{"compound": "COSe", "space_group": "R3m", "method": "MACE-MPA-0+D3(BJ) (machine-learned potential)", "atomic volume [A^3/atom]": 25.3}
{"compound": "Ba2TlPCl2", "space_group": "P-6m2", "system": "under uniaxial strain of -2.25% in the [1-100] direction, other dimensions fixed", "method": "MACE-MPA-0 (machine-learned potential)", "remark": "without LO-TO splitting", "highest-frequency Γ mode without LO–TO splitting [cm⁻¹]": 243}
{"compound": "TiNb2WCo2", "space_group": "I4mm", "system": "+1.5% biaxial strain in the (001) plane", "method": "HISS", "atomic volume [A^3/atom]": 14.9}
{"compound": "WNi7", "space_group": "P-6m2", "method": "DFT-PBEsol", "formation energy from the elements [eV per atom]": -0.04}
{"compound": "Rh6NiCu", "space_group": "C2/m", "method": "DFT (LDA)", "remark": "doubtful: it includes the strain energy of another functional's geometry", "formation energy from the elements [eV per atom]": 0.07}
{"compound": "ordered Al0.5In0.5S", "space_group": "R-3m", "system": "with the lattice vectors of ScInS2", "method": "DFT-HSE06", "computed electronic band gap [eV]": 0.35}
{"compound": "ordered CuAl0.5Ga0.5O2", "space_group": "R-3m", "method": "DFT-PBEsol", "frequency of the lowest Γ-point optical mode (negative values denote imaginary frequencies) [cm⁻¹]": 62.11, "average electronic part of the relative permittivity": 5.885, "static refractive index n(0) averaged over directions": 2.426, "linear birefringence (e-ray index minus o-ray index)": -0.333}
{"compound": "Y6WS12", "space_group": "R-3", "system": "-2.4% equibiaxial strain in (0001), other strain components zero", "method": "GLLB-SC", "computed electronic band gap [eV]": 1.17}
{"compound": "TiHf2NbO8", "space_group": "Cm", "system": "-2.4% uniaxial strain along [001]", "method": "DFT-r2SCAN", "atomic volume [A^3/atom]": 13.0}
{"compound": "ordered BiSbS0.5Te2.5", "space_group": "P2/m", "method": "r²SCAN+D3(BJ)", "computed smallest valence-to-conduction band gap at the same k-point [eV]": 0.384}
{"compound": "Cd3In", "space_group": "Pm-3m", "system": "+0.8% biaxial strain parallel to (001)", "method": "WC", "atomic volume [A^3/atom]": 22.3}
{"compound": "Ag8Ga", "space_group": "I4/mmm", "method": "PBEsol+SOC", "computed electronic band gap [eV]": 0.00}
{"compound": "MoPt5Cu4", "space_group": "P4/mmm", "method": "EAM (force field)", "isotropic shear modulus μ (Hill approximation) [GPa]": 49.58, "Hill-averaged Young's modulus [GPa]": 137.1, "c11 [GPa]": 293.2, "c12 [GPa]": 126.8, "c13 [GPa]": 177.0, "c33 [GPa]": 210.9}
{"compound": "SrMg2P2", "space_group": "I4/mmm", "method": "MACE-MPA-0 (machine-learned potential)", "remark": "without LO-TO splitting", "highest-frequency Γ mode without LO–TO splitting [cm⁻¹]": 316}
{"compound": "MgHF", "space_group": "Pmn21", "method": "WC", "atomic volume [A^3/atom]": 10.6}
{"compound": "Cu2InGaSe4", "space_group": "I-4", "method": "DFT (LDA)", "formation energy from the elements [eV per atom]": -0.26}
{"compound": "Pb2CdBr6", "space_group": "P-31m", "system": "under uniaxial strain of -0.5% in the [11-20] direction", "method": "r²SCAN+rVV10", "atomic volume [A^3/atom]": 33.4}
{"compound": "NbGeO4", "space_group": "Cmmm", "system": "-1% biaxial strain parallel to (001)", "method": "DFT-r2SCAN", "largest Nb–ligand distance in the first coordination shell [Å]": 2.053, "lattice strain Δd/d0 of the (001) planes [%]": 0.825}
{"compound": "ordered VSe0.25Te1.75", "space_group": "P3m1", "system": "with the lattice vectors of Mo4SeTe7", "method": "r²SCAN+rVV10", "computed electronic band gap [eV]": 0.00}
{"compound": "molybdenum", "space_group": "Im-3m", "system": "-0.75% biaxial strain parallel to (111)", "experiment": "unstrained Mo (Im-3m): band gap 0 eV (a metal, no gap)", "method": "PBEsol+DMFT", "computed electronic band gap [eV]": 0.00}
{"compound": "NiCu2Sn4", "space_group": "R-3m", "method": "DFT-PBEsol", "atomic volume [A^3/atom]": 19.1}
{"compound": "URuGa5", "space_group": "P4/mmm", "system": "shear strain of +1.2% between the [110] and [001] directions", "method": "v2-sregTM", "remark": "not the ground state; doubtful: the run may have ended in a false, metastable or unconverged electronic or spin state", "mean density of states in a window of roughly ±0.2 eV centred on EF [states/eV per atom]": 0.595, "spin polarisation in the vicinity of the Fermi level [%]": 9.19, "largest local magnetic moment (spin contribution) [μB]": 1.825}
{"compound": "CdAt2", "space_group": "I-42d", "method": "DFT-HSE06", "formation energy from the elements [eV per atom]": -0.95}
{"compound": "AgIn6Bi", "space_group": "P4/mmm", "method": "BLYP", "mean density of states in a window of roughly ±0.2 eV centred on EF [states/eV per atom]": 0.443}
{"compound": "ZnGa2SnO6", "space_group": "R3", "method": "mBJ", "reciprocal of the direction-averaged inverse hole effective mass [m_0]": 2.268, "optical transition energy (median) [eV]": 11.64}
{"compound": "CoNiW2P4", "space_group": "P-3m1", "system": "pressurized to 1.5 GPa", "method": "PBEsol+DMFT", "largest screened d-shell local moment in the paramagnetic phase [μB]": 0.083, "largest instantaneous d-electron local moment [μB]": 1.306, "quasiparticle mass renormalization": 1.115}
{"compound": "Mg3Y4Sn", "space_group": "R-3m", "method": "DFT-PBEsol", "atomic volume [A^3/atom]": 25.9}
{"compound": "Sr2Fe2O5", "space_group": "Pbcm", "system": "under uniaxial strain of -0.8% in the [010] direction", "experiment": "unstrained Sr2Fe2O5 (Pnma): ordered moment 4.5 μB (for Fe, 77 K)", "method": "DFT-PBEsol", "mean density of states in a window of roughly ±0.4 eV centred on EF [states/eV per atom]": 0.443, "spin polarisation in the vicinity of the Fermi level [%]": -36.33, "largest local magnetic moment (spin contribution) [μB]": 3.298, "strain energy [meV per atom]": 0.343, "longitudinal stress in uniaxial tension (+) or compression (−) [GPa]": -0.953}
{"compound": "ordered AgCNTe0.75S0.25", "space_group": "Pm", "system": "+3% biaxial strain parallel to (001)", "method": "evGW0@r²SCAN", "computed electronic band gap [eV]": 3.06}
{"compound": "Sr2CrF6", "space_group": "Cmce", "method": "SevenNet-0 (machine-learned potential)", "atomic volume [A^3/atom]": 15.8}
{"compound": "CuPd4Se", "space_group": "C2/m", "method": "DFT-PBEsol", "remark": "without LO-TO splitting", "highest-frequency Γ mode without LO–TO splitting [cm⁻¹]": 213}
{"compound": "Y2CoPt", "space_group": "P4/mmm", "method": "DFT-PBEsol", "mean density of states in a window of roughly ±0.2 eV centred on EF [states/eV per atom]": 0.571, "Fermi velocity averaged over the Fermi surface [10⁵ m/s]": 4.999, "spin polarisation in the vicinity of the Fermi level [%]": -6.09, "isotropic shear modulus μ (Hill approximation) [GPa]": 41.90, "Hill-averaged Young's modulus [GPa]": 111.1, "c11 [GPa]": 164.5}